Computed values

According to HSE, CsF2 (space group I4/mmm) (+3.6% shear strain between [110] and [001]) has a lowest optical phonon at the zone centre (negative if imaginary) of 105.1 cm⁻¹.

At the GGA-PBEsol level, Cs3LiBr4 (space group Pm-3m) shows a bulk modulus of 14 GPa.

At the r2SCAN+D3(BJ) level, WReS<sub>3</sub>Te (space group P3m1) (shear strain of +2.25% between the [0001] and [1-100] directions) shows a mean distance to the nearest neighbour of 2.451 Å, a shortest distance from S to its first shell of neighbours of 2.345 Å and a longest distance from S to its first shell of neighbours of 2.413 Å.

At the HSE level, Sr<sub>2</sub>SnPbSi (space group Pm) (+2.4% (010) biaxial strain) shows a lowest optical phonon at the zone centre (negative if imaginary) of 49.77 cm⁻¹.

According to GGA-PBEsol, Ga<sub>2</sub>B<sub>4</sub>N<sub>3</sub>P<sub>3</sub> (space group C222) (remark: doubtful: the gap is so narrow that the bands may be inverted) has a mean electron mass of 0.23 electron masses.

According to TM, Ta<sub>2</sub>O<sub>5</sub> (space group Pmmn) (-3% (001) biaxial strain) has a theoretical smallest direct gap of 3.660 eV. Experimentally, unstrained Ta2O5 (Amm2) has a band gap of 4.0 eV (powder, diffuse reflectance).

At the r²SCAN level, BeO (space group F-43m) (-3% biaxial strain in the (001) plane) shows a density of 3.138 g/cm³, a mean distance to the nearest neighbour of 1.627 Å, a shortest distance from Be to its first shell of neighbours of 1.627 Å, a longest distance from Be to its first shell of neighbours of 1.627 Å and a strain normal to the (001) plane of 2.444 %. In the lab, unstrained BeO (wurtzite, P63mc) shows a density of 3.01 g/cm³ (X-ray density).

At the HSE level, CsYIn<sub>2</sub>Br<sub>5</sub>Cl (space group P1) shows a volume of 41.8 Å³ per atom.

According to r²SCAN, Y4BNS2 (space group P2/m, monoclinic) has a density of states within about 0.2 eV of the Fermi level of 0.170 states/eV per atom.

At the MACE-MPA-0 (machine-learned potential) level, CoAlSi (space group F-43m) (remark: without LO-TO splitting) shows a top optical phonon of 294 cm⁻¹.

At the r²SCAN level, SrCaYAgSe4 (space group P2/m) (+1.6% biaxial strain in the (001) plane) shows a mean electronic relative permittivity of 6.053 and a long-wavelength refractive index (mean over directions) of 2.460.

According to r2SCAN+SOC, WGe<sub>5</sub>C<sub>6</sub> (space group C222) (pressurized to 12 GPa) has a volume of 11.7 Å³ per atom.

According to GGA-PBEsol, V<sub>3</sub>C (space group Cmcm) has a theoretical band gap of 0.00 eV.

At the PET-OMAD-S+D3(BJ) (machine-learned potential) level, BeZn<sub>3</sub>Te<sub>4</sub> (space group I-42m) (+1% (001) biaxial strain) shows an energy relative to the unstrained cell of 1.173 meV/atom and a mean in-plane stress, positive in tension of 0.723 GPa.

At the LAK level, TaMo<sub>2</sub>SiC<sub>4</sub> (space group P3m1) shows a volume of 12.6 Å³ per atom.

According to SevenNet-l3i5 (machine-learned potential), Ta2Nb2Pt (space group Cm) (+2.4% uniaxial strain along [010]) has an energy relative to the unstrained cell of 2.774 meV/atom and a uniaxial stress, positive in tension of 2.026 GPa.

At the rev-vdW-DF2 level, Nb<sub>2</sub>Cr<sub>3</sub>Mo (space group R-3m) (+1% equibiaxial strain in (0001), other strain components zero) shows a theoretical band gap of 0.00 eV.

At the SevenNet-0 (machine-learned potential) level, InAl<sub>3</sub>AsSb<sub>3</sub> (space group Cm) shows a volume of 29.6 Å³ per atom.

At the GGA-PBEsol level, Sr<sub>3</sub>Al<sub>2</sub>As<sub>4</sub> (space group C2/c) (-0.75% (100) biaxial strain) shows a lowest optical phonon at the zone centre (negative if imaginary) of 55.22 cm⁻¹.

At the WC level, Ru<sub>2</sub>NiAl<sub>3</sub> (space group P-3m1) (pressurized to 2.5 GPa) shows a density of states within about 0.2 eV of the Fermi level of 0.235 states/eV per atom.

According to PET-MAD-S 1.6 (machine-learned potential), PdAg2I6 (space group P-31m) has a bulk modulus of 39 GPa.

According to r²SCAN, Al<sub>5</sub>As<sub>3</sub>P<sub>2</sub> (space group R3m) has a theoretical band gap of 1.73 eV.

According to GGA-PBEsol, Au5Cu (space group P-3m1) has a resistivity times mean free path, ρλ (along c) of 9.723 10⁻¹⁶ Ω m².

At the r²SCAN level, Hf<sub>3</sub>ZrO<sub>8</sub> (space group Pm) shows a mean electron mass of 0.99 electron masses.

According to r²SCAN, Mo<sub>2</sub>WRu<sub>3</sub>Ni<sub>6</sub> (space group C2/m) has a density of states within about 0.4 eV of the Fermi level of 0.832 states/eV per atom.

At the SCAN+rVV10 level, Zn<sub>3</sub>HgS<sub>4</sub> (space group P-43m) shows a volume of 20.6 Å³ per atom.

According to GGA-PBEsol, La<sub>2</sub>S<sub>3</sub> (space group P-3m1) has a theoretical band gap of 2.11 eV. Experimentally, La2S3 (phase not stated) has a band gap of 2.77 eV.

According to GGA-PBEsol, EuGe2-type BaSi<sub>2</sub> (pressurized to 4 GPa) has a resistivity times mean free path, ρλ (along c) of 23.85 10⁻¹⁶ Ω m².

According to r²SCAN, In<sub>2</sub>PBi (space group I-42d) has a highest zone-centre vibration of the computed cell of 299.9 cm⁻¹.

According to evGW0@r2SCAN, SrBiS<sub>2</sub>Cl (space group C2/m) has a theoretical band gap of 3.24 eV.

According to rVV10, Ca<sub>4</sub>TaNbN<sub>6</sub> (space group C2) has a hole mass (harmonic mean over directions) of 1.068 m_e.

At the HSE03 level, Fr2AgGaF6 (space group Fm-3m) shows a bulk modulus of 41 GPa.